Simulation summary

r²SCAN+rVV10 predicts that hexagonal Li2Rh4Bi3 in P6_3/mcm has a V/N of 17 Å3/atom. DFT (PBEsol) gives La3Pd2Al7 in R-3m a V/N of 20 Å3/atom. HSE06+D3 predicts that rhombohedral Lu2MgSe4 in R-3m has a V/N of 24 Å3/atom. r²SCAN+U gives Ti4O7 in C2/m a V/N of 11 Å3/atom. Experiment gives Ti4O7 (P-1) a volume of 10.59 Å³/atom (diffraction). r2SCAN meta-GGA gives RhSn2 in Cmce a V/N of 20 Å3/atom. Experiment gives RhSn2 (I4/mcm) a volume of 19.25 Å³/atom (diffraction). r2SCAN meta-GGA predicts that rhombohedral PbHfO3 in R3c has a V/N of 14 Å3/atom. Measurements on PbHfO3 (Pbam) find a volume of 14.10 Å³/atom (100 K, diffraction). r2SCAN meta-GGA predicts that monoclinic AgBiO2 in P2_1/m has a V/N of 18 Å3/atom. r2SCAN meta-GGA gives tetragonal TcPt8 in I4/mmm a V/N of 15 Å3/atom. r2SCAN meta-GGA gives tetragonal CsCa2V3O10 in P4/mmm a V/N of 13 Å3/atom. r²SCAN+rVV10 gives LuBi2O4Cl in P4/mmm a V/N of 16 Å3/atom. As measured, it has a volume of 16.18 Å³/atom (diffraction). r2SCAN meta-GGA predicts that Ti2CN in P4/mmm has a V/N of 10 Å3/atom. r2SCAN meta-GGA predicts that Na4O(O2) in P2/m has a V/N of 15 Å3/atom. DFT (PBEsol) gives La2Ni2I in Ama2 a V/N of 25 Å3/atom. r²SCAN+rVV10 predicts that Tl4SrV2O8 in Pnnm has a V/N of 18 Å3/atom. r²SCAN+rVV10 gives monoclinic Cs4(N3)(OCN)3 in Pm a V/N of 21 Å3/atom. r2SCAN meta-GGA predicts that hexagonal AlTa2N3 in P6_3/mmc has a V/N of 10 Å3/atom. r²SCAN+rVV10 gives rhombohedral ZnGaSbTe in R3m a V/N of 29 Å3/atom. r2SCAN meta-GGA predicts that rhombohedral Cu5Zn4Ga in R-3m has a V/N of 13 Å3/atom. r²SCAN+rVV10 gives NaMgPO4 in P21/c a V/N of 14 Å3/atom. Experiment gives NaMgPO4 (P212121) a volume of 10.93 Å³/atom (diffraction). r²SCAN+D4 gives 1T-GeTe2 a V/N of 29 Å3/atom. r2SCAN meta-GGA predicts that AgPo2 in Pa-3 has a V/N of 31 Å3/atom. r²SCAN+rVV10 predicts that trigonal GeSb2O6 in P312 (NM calculation) has a V/N of 12 Å3/atom. r2SCAN meta-GGA predicts that Li2MgGeO4 in Pmn21 has a V/N of 11 Å3/atom. r2SCAN meta-GGA gives monoclinic SbS2 in C2/m a V/N of 28 Å3/atom.